Computed values

When Ag2Al3 (#164) is calculated with r2SCAN (remark: without LO-TO splitting), the maximum zone-center phonon frequency (no LO-TO splitting) is 299 cm-1. We ran MACE-MPA-0 (machine-learned potential) on CoTi (#221) (remark: without LO-TO splitting) and found that its maximum zone-center phonon frequency (no LO-TO splitting) is 158 cm-1. When vanadium(III) oxychloride (VOCl) (#59) is calculated with SevenNet-0+D3(BJ) (machine-learned potential) (remark: without LO-TO splitting), the maximum zone-center phonon frequency (no LO-TO splitting) is 483 cm-1. When calcium phosphide (Ca3P2) (#164) is calculated with PBEsol (remark: without LO-TO splitting), the maximum zone-center phonon frequency (no LO-TO splitting) is 275 cm-1. When 3C-silicon carbide (#216) (-1% uniaxial strain along [001]) is calculated with PBE (remark: without LO-TO splitting), the maximum zone-center phonon frequency (no LO-TO splitting) is 780 cm-1. Experimentally, unstrained SiC (3C (zinc blende), F-43m) has a highest zone-centre phonon of 797.5 cm⁻¹ (292 K, FTIR reflectance). We ran SevenNet-0 (machine-learned potential) on TaNb3C4 (Pm-3m) (remark: without LO-TO splitting) and found that its maximum zone-center phonon frequency (no LO-TO splitting) is 489 cm-1. When Ti2HfCN2 (#156) is calculated with PET-OMAD-S (machine-learned potential) (remark: without LO-TO splitting), the maximum zone-center phonon frequency (no LO-TO splitting) is 652 cm-1. When CuAsCl4 (#12) is calculated with LDA (remark: without LO-TO splitting), the maximum zone-center phonon frequency (no LO-TO splitting) is 298 cm-1.